AlIn2P2Sb [Imm2, #44] by DFT-r2SCAN -> theoretical widest gap near the Fermi level 0.740 eV, theoretical gap between filled and empty levels 0.740 eV
GeO4Si [Cmmm, #65] by DFT-r2SCAN -> theoretical widest gap near the Fermi level 3.969 eV, theoretical gap between filled and empty levels 3.969 eV
MoSe2Te2W [P-6m2, #187] by HSE03 -> theoretical widest gap near the Fermi level 0.470 eV, theoretical gap between filled and empty levels 0.470 eV
SeTe2Zn3 [I-4m2, #119], I_Te center, 1 in 10 by r2SCAN+D4 -> theoretical widest gap near the Fermi level 1.609 eV, theoretical gap between filled and empty levels 0.000 eV
Ga5P4As [Cm], Sn substituting for Ga (site 2 of 5), 1 in 15 by DFT-PBE -> theoretical widest gap near the Fermi level 1.354 eV, theoretical gap between filled and empty levels 0.000 eV; vs lab value: undoped GaP0.8As0.2 (alloy, F-43m): band gap = 2.06 eV (polycrystal, indirect, photovoltaic and luminescence)
GeSi5 [P3m1, #156] by WC -> theoretical widest gap near the Fermi level 0.482 eV, theoretical gap between filled and empty levels 0.482 eV
YNbO4 [P2/c], N substituting for O (4-fold site), 12.5% N by DFT-PBE -> theoretical widest gap near the Fermi level 1.987 eV, theoretical gap between filled and empty levels 0.167 eV; vs lab value: undoped YNbO4 (monoclinic fergusonite, C2/c): band gap = 4.55 eV (powder, UV-vis diffuse reflectance)
Al3GaP4 [Pmn2_1, #31], Sn_Al center (site 1 of 3), 16.7% Sn by revTPSS -> theoretical widest gap near the Fermi level 1.074 eV, theoretical gap between filled and empty levels 0.000 eV
AlAs4Ga3 [P3m1, #156], Al_Ga^0 center (site 1 of 3), 32-atom cell by MS2 -> theoretical widest gap near the Fermi level 1.107 eV, theoretical gap between filled and empty levels 1.107 eV; vs lab value: Ga0.75Al0.25As (alloy, F-43m): band gap = 1.81 eV (film, 300 K, direct, reflectivity)
chalcopyrite As2CdSi by DFT-PBEsol -> theoretical widest gap near the Fermi level 0.583 eV, theoretical gap between filled and empty levels 0.583 eV; vs lab value: band gap = 1.55 eV (chalcopyrite, at Γ)
InN4Sc3 [C2/m, #12], V_Sc^0 center (site 2 of 4), 32-atom cell by HSEsol (remark: doubtful: the moment doesn't fit the electron count, so bands are partly filled on this k-mesh) -> theoretical widest gap near the Fermi level 1.290 eV, theoretical gap between filled and empty levels 0.000 eV, net spin moment of the cell 1.252 μB, largest spin moment on one atom 0.360 μB
GeSi [P1, #1], B_Si center (site 3 of 6), 1 in 12 by DFT-PBEsol -> theoretical widest gap near the Fermi level 0.388 eV, theoretical gap between filled and empty levels 0.000 eV; vs lab value: Si0.5Ge0.5 (alloy, amorphous): optical gap = 1.45 eV (film, hydrogenated a-Si,Ge:H, about 50 at.% Ge, glow discharge, Tauc plot)
Ge3O8Si [Immm, #71], V_O^0 center (site 1 of 3), 36-atom cell by HSE06@PBE -> theoretical widest gap near the Fermi level 2.651 eV, theoretical gap between filled and empty levels 2.651 eV
AlGa3N4 [P-43m, #215], Mg_Al center, 1 in 4 by DFT-PBEsol -> theoretical widest gap near the Fermi level 2.212 eV, theoretical gap between filled and empty levels 0.000 eV; vs lab value: Al0.25Ga0.75N (alloy, amorphous): optical gap = 4.1 eV (film, from transmission cutoff near 300 nm, UV-visible transmission)
BaBr6Th [Pmma, #51] by DFT-HSE06 -> theoretical widest gap near the Fermi level 4.039 eV, theoretical gap between filled and empty levels 4.039 eV
Ge2STe [Pm, #6], under +0.8% of biaxial strain in the (001) plane (on the ordered crystal's own axes) by DFT-HSE06 -> theoretical widest gap near the Fermi level 0.624 eV, theoretical gap between filled and empty levels 0.624 eV